DFT results

Q: What does PBEsol give for orthorhombic MgCd$_3$Te$_4$ (space group Pmm2) (sheared by +2.4% between the [001] and [010] axes) (remark: without LO-TO splitting)?
A: The highest optical phonon frequency at Γ is 251 cm-1.

Q: What does SevenNet-l3i5 (machine-learned potential) give for tetragonal LiGaSe$_2$ (space group P$\bar{4}$m2)?
A: The minimum optical phonon frequency ω$_{min}$ at the Γ point (imaginary modes negative) is 72.65 cm-1.

Task: estimate the HSE06 result for Nb4Pt (space group Fmmm).
Answer: formation energy from the elements -0.27 eV atom⁻¹

Task: estimate the r²SCAN+rVV10 result for antiperovskite Mn$_4$N.
Answer: density of states within about 0.2 eV of the Fermi energy 0.856 states/eV per atom, spin polarization ratio near the Fermi energy -63.11 % and maximum atom-resolved spin moment 3.890 Bohr magnetons
Experiment gives it an ordered moment of 4 μB (for Mn, corner site).

Q: What does vdW-DF-cx give for rock-salt PbSe?
A: The average volume per atom is 29.4 Å3/atom.
In the lab, it shows a volume of 28.71 Å³/atom (diffraction).

Task: estimate the r2SCAN result for ideal beta-cristobalite GeO$_2$.
Answer: mean clamped-ion dielectric constant 2.240, polarization-averaged long-wavelength refractive index 1.497 and signed birefringence (n$_ε$ − n$_ω$) 0.000
When GeO2 (P42/mnm) is measured, the electronic permittivity is 4.1 (in the basal plane). When GeO2 (hexagonal, P3121) is measured, the size of the birefringence is 0.04. When GeO2 (quartz, P3121) is measured, the refractive index is 1.735.

Task: estimate the LDA result for Cd5SeTe4 (space group I-4).
Answer: direction-averaged hole mass m$_h$ (harmonic mean) 0.102 m0

Q: What does r2SCAN give for tetragonal SrCdF$_4$ (space group I4$_1$/a) (remark: doubtful)?
A: The direction-averaged hole mass m$_h$ (harmonic mean) is 2.914 m0.